CdZnAl2Ga2O8 (Imm2) by PBEsol+U -> volume 10.4 Å^3/atom
Ge2N8Si3Sn (C2/m) by DFT (PBEsol) -> length of lattice vector a 9.955 angstrom, cell length b 5.729 angstrom, lattice parameter c 5.781 angstrom, angle β between the conventional lattice vectors a and c 125.1 °
C2MoTi (R-3m), neutral vacant molybdenum site, 28-atom host supercell by r2SCAN meta-GGA -> mean density of states in a window of roughly ±0.4 eV centred on E_F 0.316 states/eV per atom
Cd6S3SeTe2 (P31m), phosphorus-on-sulfur substitution, 1 of 9 replaced by DFT (PBE) -> length of lattice vector a 7.547 angstrom, lattice parameter c 7.249 angstrom, average bond length at the dopant site (4 nearest neighbors) 2.517 angstrom, atomic volume change ΔΩ/Ω_0 -0.211 %
MoSi2 (Fmmm), neutral Mo vacancy, under +0.75% of biaxial strain in the (110) plane, 27-atom cell by DFT (PBE) -> mean density of states in a window of roughly ±0.4 eV centred on E_F 0.152 states/eV per atom
LiGaS2 (Pmn21), (100) surface, 13.3 Å film by DFT-LDA (remark: doubtful: it includes the strain energy of another functional's geometry) -> surface energy γ 0.53 J/m^2
MoS4W (Pmma) by TPSS -> computed smallest direct gap 1.506 eV [expt.: MoS4W (alloy, P63/mmc): smallest direct gap 1.85 eV (photoluminescence)]
(001) cotunnite-type O2Zr surface (Pnma), 9.7 Å thick by PBE0@PBE -> computed band gap 6.12 eV [expt.: bulk O2Zr (phase not stated): band gap 5.8 eV (indirect)]
NiAgAl2 (R-3m), (11-20) surface, 5.6 Å film by DFT (PBEsol) -> surface energy γ 1.43 J/m^2
(11-20) CaF4Sr surface (R-3m), 7.9 Å thick by RPBE+D3 -> computed band gap 5.46 eV
AuPd (R-3m), gallium-on-gold substitution, 1 of 16 replaced by PET-OMat-S (machine-learned potential) -> ΔE_sub -1.16 eV
rhombohedral BaO3Ti, nitrogen-on-oxygen substitution, dopant: N, 8.33% by DFT (PBEsol) -> length of lattice vector a 5.662 angstrom, lattice parameter c 6.962 angstrom, ⟨d_NN⟩ at the dopant site 2.004 angstrom, atomic volume change ΔΩ/Ω_0 0.728 %
B2HfTi (Pmn21) by PET-OMat-S (machine-learned potential) -> lowest optical phonon frequency at Γ (imaginary shown as negative) 138.8 cm^-1
GaAlAs2 (P3m1), neutral Al vacancy, under -0.8% of biaxial strain in the (0001) plane, 36-atom cell by DFT (PBEsol) -> mean radial displacement of the defect's first coordination shell (positive outward) -0.282 angstrom, largest displacement of a host atom 0.334 angstrom
(11-20) wurtzite InN surface, 3.5 Å thick by PET-MAD-S 1.6 (machine-learned potential) -> surface energy γ 1.27 J/m^2
WAl5 (P6322), neutral W vacancy, 36-atom cell, Al-rich by DFT (PBEsol) -> defect formation energy 1.73 eV
CdHgTe2, thin film exposing the (11-20) face, approximately 7 Å thick, {110} in cubic notation by DFT (PBE) -> computed smallest direct gap 0.990 eV
W4Se7Te (P3m1), neutral Se vacancy (site 2 of 7), 36-atom cell, from the pure elements by PBE+D3(BJ) -> defect formation energy 3.11 eV
CoNiPt (P3m1) by DFT (PBEsol) -> volume 12.3 Å^3/atom
(100) HfNi2Si2 surface (I4/mmm), 3.7 Å thick by r2SCAN meta-GGA -> mean density of states in a window of roughly ±0.2 eV centred on E_F 0.520 states/eV per atom
MgO (Fm-3m), (110) surface, 8.9 Å film by DFT (PBE) -> ionization potential 4.36 eV [expt.: MgO (Fm-3m): ionisation energy 9.1 eV (UPS)]
BNbO4 (I41/amd), (110) surface, 8.9 Å film by DFT (PBEsol) -> CBM depth below vacuum 5.19 eV
BrGe2N (Pmn21), 2D form, 1 monolayer by r2SCAN meta-GGA -> CBM depth below vacuum 4.43 eV
rhombohedral S2W by DFT (PBE) (remark: doubtful: it includes the strain energy of another functional's geometry) -> E_f -0.89 eV atom⁻¹ [expt.: S2W (P63/mmc): formation enthalpy -62 kcal/mol (298 K)]
(100) MoNTi surface (I-4m2), 6.4 Å thick by r2SCAN meta-GGA -> work function 3.88 eV
Co3O6Pd2Pt (C2/m) by DFT-LDA -> mean Pd–neighbor distance (2 nearest neighbors) 1.973 angstrom, mean Pt–neighbor distance (2 nearest neighbors) 1.964 angstrom
CsZnBr3 (P63/mmc) by DFT (PBEsol) -> Voigt–Reuss–Hill shear modulus 6.51 GPa, Young's modulus E in the Hill approximation 17.12 GPa, elastic constant C11 27.43 GPa, elastic constant C12 9.79 GPa, elastic constant C13 5.45 GPa, elastic constant C33 44.27 GPa
Al4CuRu (I422) by rev-vdW-DF2 (remark: doubtful: it includes the strain energy of another functional's geometry) -> E_f -0.32 eV atom⁻¹
(001) tetragonal Si2W surface (I4/mmm), 7.9 Å thick by DFT (PBE) -> surface energy γ 2.43 J/m^2
WMo3S6Se2 (P-6m2), neutral S-on-Mo antisite (site 2 of 2), 36-atom cell by PBE+D3(BJ) -> mean radial displacement of the defect's first coordination shell (positive outward) 0.051 angstrom, largest displacement of a host atom 0.092 angstrom
Ge3SSeTe (Cm), neutral Se-on-Te antisite, 24-atom cell, from the pure elements by rSCAN (remark: doubtful: it includes the strain energy of another functional's geometry) -> defect formation energy -0.43 eV
Ga2SSe (P-3m1), 2D form, 1 monolayer by PBE+D3(BJ) (remark: doubtful) -> ionization potential 5.92 eV